Simulation summary

With DFT (r2SCAN), we obtain for Sr2Ca2P2Se in I4/mmm (at 1 GPa) a volume of 30.5 Å³ per atom.
Calculations on Zr₄Te₃Se₅ in Pm with DFT (r2SCAN) yield a volume of 28.6 Å³ per atom.
Calculations on Rh4Zn3Sb in I4/mmm with PET-MAD-S 1.6 (machine-learned potential) yield a volume of 14.1 Å³ per atom.
With DFT (r2SCAN), we obtain for WV₂O₈ in Cmm2 ((001)-plane biaxial strain: +0.5%) a volume of 12.9 Å³ per atom.
In the lab, CO2 (Pa-3) shows a volume of 14.82 Å³/atom (150 K, diffraction). Calculations on CO₂ in Pnma (Pna2_1 starting structure) with HSE06+D3 (remark: doubtful: two programs disagree under rVV10) yield a volume of 15.3 Å³ per atom.
Calculations on Mo₃NbHf₂ in R-3m ((0001)-plane biaxial strain: -1%) with DFT (PBEsol) yield a volume of 17.7 Å³ per atom.
Calculations on Al₆NbTi in Cmme (at a pressure of 8 GPa) with PET-OMAD-S (machine-learned potential) yield a volume of 14.7 Å³ per atom.
Calculations on Co₂SrBa₃O₉ in P-3m1 with PET-OMat-S (machine-learned potential) yield a volume of 15.0 Å³ per atom.
Calculations on AuSbSn in R-3m with PET-OMat-S (machine-learned potential) yield a volume of 27.4 Å³ per atom.
With MACE-MPA-0 (machine-learned potential), we obtain for In₄Mn₂Sc in I4/mmm a volume of 20.5 Å³ per atom.
Calculations on ZrRuCoSi₂ in F222 with hybrid DFT (HSE06) yield a volume of 14.3 Å³ per atom.
With PET-OMat-S (machine-learned potential), we obtain for Mg2MnN3 in P-1 a volume of 12.1 Å³ per atom.
With DFT (PBEsol), we obtain for PbGe₃Si₁₄C₂ in Pm ((100)-plane biaxial strain: +1%) a volume of 19.6 Å³ per atom.
With PET-OMat-S (machine-learned potential), we obtain for Lu₃PBi₂ in P-3m1 ((0001)-plane biaxial strain: -0.75%) a volume of 26.6 Å³ per atom.
In experiments on SnMn3 (P63/mmc), the volume is 15.77 Å³/atom (diffraction). Calculations on D019 SnMn₃ with DFT (r2SCAN) yield a volume of 16.5 Å³ per atom.
With DFT (PBEsol), we obtain for AlMgNO in Pmc2₁ a volume of 11.2 Å³ per atom.
When Al4CO4 (Cmc21) is measured, the volume is 12.46 Å³/atom (diffraction). Calculations on Al₄CO₄ in Cmc2₁ with DFT (r2SCAN) yield a volume of 12.4 Å³ per atom.
In experiments on RuBaO3 (R-3m), the volume is 13.78 Å³/atom (diffraction). Calculations on RuBaO₃ in P2₁/m with hybrid DFT (HSE06) yield a volume of 13.7 Å³ per atom.
Calculations on Zr₂GeC MAX phase in P6₃/mmc with MACE-MPA-0 (machine-learned potential) yield a volume of 16.5 Å³ per atom.
With DFT (r2SCAN), we obtain for chalcopyrite-type CuPN₂ ((100)-plane biaxial strain: +0.8%) a volume of 9.6 Å³ per atom.
With DFT (r2SCAN), we obtain for LiCo₂Zr₂ in Immm (-3% [010] uniaxial strain) a volume of 15.4 Å³ per atom.
When Al (Fm-3m) at ambient pressure is measured, the volume is 16.60 Å³/atom (diffraction). Calculations on Al in R-3m (at a pressure of 5 GPa) with SevenNet-0 (machine-learned potential) yield a volume of 15.6 Å³ per atom.
Calculations on Cd₂NF in Fd-3m with DFT (PBEsol) yield a volume of 14.4 Å³ per atom.
Calculations on C₂N₄O₄Te₃ in C2/c with rVV10 yield a volume of 17.3 Å³ per atom.